Calculated properties

When K2AgCuCl5 in Cmc2_1 is calculated with r²SCAN+U+rVV10, the shortest Cu–Cl distance is 2.24 Å, the shortest Ag–Cl distance is 2.61 Å and the shortest K–Cl distance is 3.03 Å.

When Ba2AgSb2 in C2/m is calculated with r²SCAN+rVV10, the occupation n_5p per Ba atom is 6.0, the mean energy of the filled barium 5p states measured from the Fermi level is -14.15 eV, the occupation n_4d per Ag atom is 9.9, the mean energy of the filled silver 4d states measured from the Fermi level is -5.39 eV, the occupation n_5s per Sb atom is 1.8 and the mean energy of the filled antimony 5s states measured from the Fermi level is -9.27 eV.

We ran DFT (r2SCAN) on ZnAl5 in Cm and found that its ΔHf is 0.06 eV per atom.

We ran DFT (r2SCAN) on Mn4Cu2Ga2N in P4/mmm and found that its magnetic moment is 0.00 μ_B/atom.

We ran r²SCAN+U on AgNiPuO6 in P-31c and found that its ⟨q_Bader⟩(Ag) is 1.27 e, its ⟨q_Bader⟩(Ni) is 1.39 e, its ⟨q_Bader⟩(Pu) is 2.73 e and its ⟨q_Bader⟩(O) is -0.90 e.

When C16H14K2N6O5 in C2 is calculated with r²SCAN+rVV10, the Pugh's ratio B/G is 3.00, the longitudinal speed of sound is 3.69 km/s, the shear sound velocity is 1.77 km/s, the mean acoustic wave velocity is 1.99 km/s, the Debye temperature (ΘD) is 272 K and the theoretical minimum κL is 0.85 W/(m K).

We ran DFT (r2SCAN) on Ti2PdPt5 in Pbam and found that its optical absorption per unit volume of a small spherical particle in water between 400 and 700 nm is 6.2 μm²/μm³ and its optical absorption per unit volume of a small spherical particle in water between 700 and 1350 nm is 2.1 μm²/μm³.

When CaNpCl6 in C2/m is calculated with r²SCAN+rVV10, the E_hull is 15 meV/atom, the cohesive energy (E_coh) is 4.28 eV per atom, the crystallographic density Dx is 3.50 g/cm3 and the SOC-corrected formation energy is -2.401 eV per atom.

We ran r²SCAN+rVV10 on TlAgSn2Cl6 in P1 and found that its electron density-of-states effective mass is 1.4 m_0, its conduction-band effective DOS at 300 K is 4.3e+19 cm^-3, its energy separation to the next conduction band is 0.36 eV, its effective mass of a hole (m*h) is 1.7 m_0, its mh* (DOS) is 1.9 m_0 and its VB effective density of states at 300 K is 6.5e+19 cm^-3.

We ran DFT (r2SCAN) on HfMn2 in P6_3/mmc and found that its volume is 15.8 Å3/atom. In experiments on HfMn2 (P63/mmc), the volume is 14.79 Å³/atom (diffraction).

When Ni2MnSnO6 in R3 is calculated with r²SCAN+U shifted to the HSE06 gap, the ordinary refractive index at 589 nm is 2.53 and the refractive index along the c axis at 589 nm is 2.55.

We ran DFT (r2SCAN) on WFeNi14 in P4/mmm and found that its distance between nearest nickel atoms is 2.46 Å, its shortest Fe–Ni distance is 2.49 Å and its shortest W–Ni distance is 2.49 Å.

When CuAu2InTe4 in I-42m is calculated with r²SCAN+rVV10, the Bader volume averaged over Cu sites is 16.7 Å^3, the Bader volume averaged over Au sites is 28.3 Å^3, the Bader volume averaged over In sites is 24.6 Å^3 and the Bader volume averaged over Te sites is 34.6 Å^3.

When Pt2RhSe6 in C2/m is calculated with r²SCAN+rVV10, the Bader volume averaged over Pt sites is 17.9 Å^3, the Bader volume averaged over Rh sites is 15.5 Å^3 and the Bader volume averaged over Se sites is 21.6 Å^3.

We ran r²SCAN+rVV10 on Hf2ZrSe6 in C2/m and found that its electron effective mass parallel to the layers is 0.35 m_0, its electron density-of-states effective mass is 1.1 m_0, its conduction-band effective DOS at 300 K is 2.9e+19 cm^-3, its energy separation to the next conduction band is 0.28 eV, its effective mass of a hole (m*h) is 0.36 m_0 and its in-plane hole mass is 0.26 m_0.

We ran DFT (r2SCAN) on La3Ni8Zn in R3m and found that its imaginary dielectric function ε2 (interband only) at 0.5 eV is 63, its imaginary dielectric function ε2 (interband only) at 0.75 eV is 51, its imaginary dielectric function ε2 (interband only) at 1 eV is 50, its imaginary dielectric function ε2 (interband only) at 1.25 eV is 41, its imaginary dielectric function ε2 (interband only) at 1.5 eV is 30 and its imaginary dielectric function ε2 (interband only) at 2 eV is 24.